Compound; Space group; System; Functional; Remark; Result; expt.
hexagonal Co₃ScB₂; P6/mmm; uniaxial strain ∥ [112̄0]: +3%, transverse dimensions constant; r2SCAN; -; frequency of the lowest Γ-point optical mode (negative values denote imaginary frequencies) 147.4 cm^-1; -
rhombohedral Lu₂N; R3̄m; -; r2SCAN+D3(BJ); without LO-TO splitting; highest phonon wavenumber at q = 0 (without LO–TO splitting) 411 cm^-1; -
orthorhombic AgZnCa₃Ba; Imm2; -; r2SCAN; -; calculated band gap Eg 0.00 eV; -
Ta3Sc2Zn; P4/mmm; -; HSE06; -; average volume per atom 18.9 Å3/atom; -
trigonal Sr₂CN₂F₂; P3̄m1; uniaxial strain ∥ [11̄00]: +1%, transverse dimensions constant; HSE06; -; calculated band gap Eg 4.92 eV; -
TaVCrRu; P4mm; -; MACE-MPA-0 (machine-learned potential); without LO-TO splitting; highest phonon wavenumber at q = 0 (without LO–TO splitting) 283 cm^-1; -
BaLaTe2; R-3m; -1% biaxial strain in the (0001) plane; PBEsol; without LO-TO splitting; highest phonon wavenumber at q = 0 (without LO–TO splitting) 144 cm^-1; -
hexagonal AuLaSi; P6₃/mmc; -; HSE12; -; calculated band gap Eg 0.00 eV; -
orthorhombic ordered Cs₀.₅Rb₀.₅Te; Pmc2₁; -; PBEsol; -; "mh* (harmonic average over directions) 0.568 m0; polycrystalline shear modulus in the Voigt-Reuss-Hill approximation 8.00 GPa; Hill-averaged Young's modulus 20.10 GPa; highest Γ-point phonon frequency of the simulation cell 159.7 cm^-1; excess enthalpy over a mechanical mixture of Pbam CsTe and Pbam RbTe 6.167 meV atom⁻¹; Hill-averaged Poisson ratio 0.257"; -
tetragonal InZr₂; I4/mmm; -; PET-OMAD-S (machine-learned potential); -; frequency of the lowest Γ-point optical mode (negative values denote imaginary frequencies) 105.6 cm^-1; -
rhombohedral ZnSc₂O₄; R3m; -; MACE-MPA-0 (machine-learned potential); -; average volume per atom 12.6 Å3/atom; -
rhombohedral SnNi₂La; R3̄m; -; r2SCAN; doubtful; bare c-axis plasma frequency ωp,c 3.410 eV; -
Ir3Si2Al; P4/mmm; -; PBEsol; -; average volume per atom 13.3 Å3/atom; -
monoclinic ordered Ba₀.₂Ca₀.₈O; C2/m; -; SCAN+rVV10; -; mh* (harmonic average over directions) 1.062 m0; -
VRu2Zn; P4/mmm; -; HSE06; -; Debye temperature ΘD from the average sound velocity 453.2 K; -
cubic CuNiTe; F4̄3m; -3% (001) biaxial strain, out-of-plane dimension fixed; HSE06; -; "near-Fermi-level density of states (DOS, window half-width ≈ 0.2 eV) 0.357 states/eV per atom; mean Fermi speed 8.478 10⁵ m/s; ΔE vs. the undeformed cell 23.16 meV atom⁻¹; average in-plane normal stress (+ tensile, − compressive) -8.218 GPa"; -
monoclinic Rh₁₀ScZr; C2/m; -0.75% [100] uniaxial strain; HISS; -; "near-Fermi-level density of states (DOS, window half-width ≈ 0.4 eV) 0.651 states/eV per atom; ΔE vs. the undeformed cell 0.511 meV atom⁻¹; tension-positive uniaxial stress -1.676 GPa"; -
tetragonal Rb₂SBr₄; I4/mmm; -; r2SCAN; -; frequency of the lowest Γ-point optical mode (negative values denote imaginary frequencies) 27.02 cm^-1; -
monoclinic ordered Rb₀.₂Cs₀.₈F; C2/m; -; PET-MAD-S 1.6 (machine-learned potential); -; "polycrystalline shear modulus in the Voigt-Reuss-Hill approximation 11.56 GPa; Hill-averaged Young's modulus 29.95 GPa; highest Γ-point phonon frequency of the simulation cell 211.9 cm^-1; Hill-averaged Poisson ratio 0.295; polycrystalline longitudinal sound velocity 2.970 km/s; shear sound speed (polycrystalline) 1.600 km/s"; -
yuanjiangite (SnAu); -; -2.4% isotropic strain within the (0001) plane; PBEsol; -; average volume per atom 21.9 Å3/atom; unstrained SnAu (P63/mmc): volume 22.35 Å³/atom (diffraction)
tetragonal magnesium germanium nitride; I4̄2d; -3.6% (110) biaxial strain, out-of-plane dimension fixed; r2SCAN; -; "ΔE vs. the undeformed cell 39.83 meV atom⁻¹; average in-plane normal stress (+ tensile, − compressive) -15.72 GPa"; -
tetragonal TaRb₂SCl₅; I4mm; -; HSE06; -; ΔHf -1.73 eV per atom; -
In2GeSTe2; P3m1; -; HSE06; -; "near-Fermi-level density of states (DOS, window half-width ≈ 0.2 eV) 0.108 states/eV per atom; polycrystalline shear modulus in the Voigt-Reuss-Hill approximation 15.76 GPa; Hill-averaged Young's modulus 40.76 GPa; elastic stiffness coefficient c11 72.94 GPa; elastic stiffness coefficient c12 28.80 GPa; elastic stiffness coefficient c13 25.76 GPa"; -
cubic Ir₄YCa; F4̄3m; +3% isotropic strain within the (001) plane; PBEsol; -; calculated band gap Eg 0.00 eV; -
tetragonal Sn₂InAg; P4/mmm; +4.5% shear, axes [100] and [001]; r2SCAN+SOC; doubtful; ΔE vs. the undeformed cell 0.194 meV atom⁻¹; -
InAl2GaAs2Sb2; Pm; +1.5% biaxial strain in the (010) plane, other dimensions held; PET-OMAD-S (machine-learned potential); -; frequency of the lowest Γ-point optical mode (negative values denote imaginary frequencies) 39.62 cm^-1; -
beta-lead monoxide; Pbcm; -; HSE06+BSE; -; index of refraction n at a wavelength of 589 nm accounting for electron-hole attraction 2.937; refractive index 2.61 (massicot, at 589 nm)
orthorhombic La₃Ag₅MgCa₃; Imm2; -; PBEsol; -; "near-Fermi-level density of states (DOS, window half-width ≈ 0.4 eV) 0.748 states/eV per atom; polycrystalline shear modulus in the Voigt-Reuss-Hill approximation 19.67 GPa; Hill-averaged Young's modulus 52.00 GPa; highest Γ-point phonon frequency of the simulation cell 214.3 cm^-1; excess enthalpy over a mechanical mixture of Fm3̄m CaMg₂La and Fm3̄m CaAg₂La 10.02 meV atom⁻¹; Hill-averaged Poisson ratio 0.322"; -
orthorhombic CoW; Pmma; +0.75% isotropic strain within the (001) plane; HSE06; -; calculated band gap Eg 0.00 eV; -
cubic PtCo₃Mg₄Sb₄; P4̄3m; -; PBEsol; -; calculated band gap Eg 0.00 eV; -
cubic InNaCs₂Br₆; Fm3̄m; -; TM; -; ΔHf -1.65 eV per atom; -
monoclinic InCdAgSe₃; Cm; -; PBEsol; -; incompressibility 53 GPa; -